DFT results

VLi2F5 in C2/c, monoclinic | spin-polarised G0W0 from HSE06 | E(lowest unoccupied d) − E_CBM (G₀W₀/HSE06) 0.00 eV
Th3AsN3 in R-3, rhombohedral | DFT (r2SCAN) | shear modulus of elasticity 50 GPa | Young's modulus 129 GPa
GaCu2Sc3 in P-3m1, trigonal | DFT (r2SCAN) | magnetic moment 0.00 μB per atom
IrFe4 in R-3m, rhombohedral | DFT (r2SCAN) | average volume per atom 12.5 Å^3/atom
BeNa2F4 in P2_1/c, monoclinic | DFT (r2SCAN) | average volume per atom 12.1 Å^3/atom; vs experiment: volume 12.51 Å³/atom (diffraction)
CrVC in P2_12_12, orthorhombic | PBEsol+DMFT at 600 K with a fixed double counting, paramagnetic | energy gap from paramagnetic DMFT 0.0 eV | mass enhancement m*/m from DFT+DMFT 1.28 | DMFT electronic specific heat coefficient per formula unit 5.6 mJ/(mol K²) | maximum instantaneous local moment along a single axis (DMFT) 1.95 μ_B | largest long-lived local moment along one axis in paramagnetic DMFT 0.20 μ_B
Ta8CN7 in Fm-3m, cubic | derived from a Pourbaix diagram (r2SCAN, with tabulated energies of ions and oxides) | maximum aqueous decomposition free energy per nitrogen atom between −0.5 and 0 V at pH 1 3.75 eV
BeOsW in Pnma, orthorhombic | DFT (r2SCAN) | average volume per atom 12.6 Å^3/atom
MnW2B2 in P4/mbm, tetragonal | DFT (r2SCAN) | theoretical density 13.91 g/cm³ | signed distance to the hull of all other phases (positive above) -56 meV atom⁻¹ | atomization energy per atom 6.74 eV per atom | electronic density of states at the Fermi level N(EF) 0.32 per eV per atom
Th4CSe3 in Cmmm, orthorhombic | DFT (r2SCAN) | heat of formation -1.45 eV per atom
RuSrO4 in I4_1/a, tetragonal | DFT (r2SCAN) | computed min. direct gap 0.93 eV
Gd3Ni6Ga2 in Im-3m | DFT (r2SCAN) (remark: the magnetic order is undecided) | magnetic moment 2.03 μB per atom
Ga4CoTbGe in P4/mmm, tetragonal | DFT (r2SCAN) | bulk elastic modulus 96 GPa
GaY2LiO in P4/mmm, tetragonal | the RPA on the bulk modulus (on r2SCAN's orbitals) | bulk modulus in the random-phase approximation 84.7 GPa
pyrochlore Zr2Sm2O7 | GW (G0W0 from r2SCAN) (remark: 4f levels left out) | computed E_gap 5.43 eV
double perovskite OsYSr2O6 | DFT (r2SCAN) | theoretical density 6.63 g/cm³ | signed distance to the hull of all other phases (positive above) -58 meV atom⁻¹ | atomization energy per atom 6.04 eV per atom
alpha-GaLiO2 | DFT (r2SCAN) | shear modulus of elasticity 88 GPa | Young's modulus 218 GPa
(112)-oriented Pd2CaSi2 surface in I4/mmm, tetragonal, sites: 1 | RPA, on RPBE's structures | RPA adsorption energy of O -0.86 eV
dolomite CaMgC2O6 | DFT (r2SCAN) | shear modulus of elasticity 48 GPa | Young's modulus 123 GPa; vs experiment: shear modulus 45.72 GPa (trigonal, 298 K, Hill average of single-crystal stiffnesses, ultrasonic pulse), Young's modulus 116.6 GPa (dolomite)
NaRb2P in P6_3/mmc, hexagonal | AFQMC on cohesion (with the RPA's size correction) | cohesive energy from auxiliary-field quantum Monte Carlo 1.85 eV per atom | correlation fraction of the cohesive energy (E_coh^corr/E_coh) 59.8 %
Fe5SiB2 in I4/mcm, tetragonal | DFT (r2SCAN) | magnetic moment 1.41 μB per atom; vs experiment: net moment 1.13 μB/atom (at 5 K, from the magnetisation in 5 T, on a polycrystal)
Nb2YO5N in P2_1/c, monoclinic | DFT (r2SCAN) | shear modulus of elasticity 84 GPa | Young's modulus 216 GPa
AlZnY in P6_3/mmc, hexagonal | DFT (r2SCAN) | magnetic moment 0.00 μB per atom
SrIn2P2 in P63/mmc | DFT (r2SCAN) | ion-clamped dielectric constant (r²SCAN) 9.95
(211)-oriented InKSe2 surface in I4/mcm, tetragonal | r2SCAN+rVV10 | γ_surf 0.45 J m⁻²
ScRhTe in F-43m | the RPA on a second structure type (on r2SCAN's orbitals) | RPA total energy of the ZrBeSi-type polymorph relative to this structure 333 meV atom⁻¹ | absolute RPA energy difference relative to the ZrBeSi-type structure 333 meV atom⁻¹
Ba2NF in R-3m, rhombohedral | hybrid DFT (HSE06) | computed E_gap 1.91 eV
Dy6LiS8 in Fm-3m, cubic | DFT (r2SCAN) | average volume per atom 21.9 Å^3/atom
chalcopyrite MgGeP2 | hybrid DFT (HSE06) | computed E_gap 2.07 eV; vs experiment: MgGeP2 (sphalerite, F-43m): band gap 2.0 eV
Mn5B6 in Cmmm, orthorhombic, u: 6.0, double counting: fixed, bands: pbesol, kelvin: 300 | PBEsol+DMFT at 300 K with U = 6 eV and a fixed double counting | relative DMFT spectral weight of the magnetic ions at the poorer gap edge (taken as 0 for no gap or a gap set by a wide band) 0.00 %
Ni4ZrHf2Si4 in Immm, orthorhombic, temperature: 300 | DFT (r2SCAN) (remark: without scattering by electrons; metallic, and in good metals electrons carry most of the heat; the lattice part leaves out scattering by electrons, so may be too high) | κL along the highest-κ direction at 300 K (r2SCAN, BTE) 14.80 W/(m·K) | average lattice thermal conductivity κL at 300 K without isotope scattering (Boltzmann transport equation, r2SCAN) 13.66 W/(m·K) | r2SCAN phonon thermal conductivity in the a direction at 300 K from Boltzmann transport theory 14.80 W/(m·K) | BTE-calculated b-direction phonon thermal conductivity κph at 300 K in r2SCAN 10.53 W/(m·K) | c-axis lattice thermal conductivity at 300 K from the Boltzmann transport equation with r2SCAN 14.13 W/(m·K)
half-Heusler SnPdZr | r2SCANh | computed min. direct gap 1.68 eV | theoretical density 8.24 g/cm³ | signed distance to the hull of all other phases (positive above) -175 meV atom⁻¹; vs experiment: density 8.32 g/cm³ (AgAsMg type, powder, X-ray density)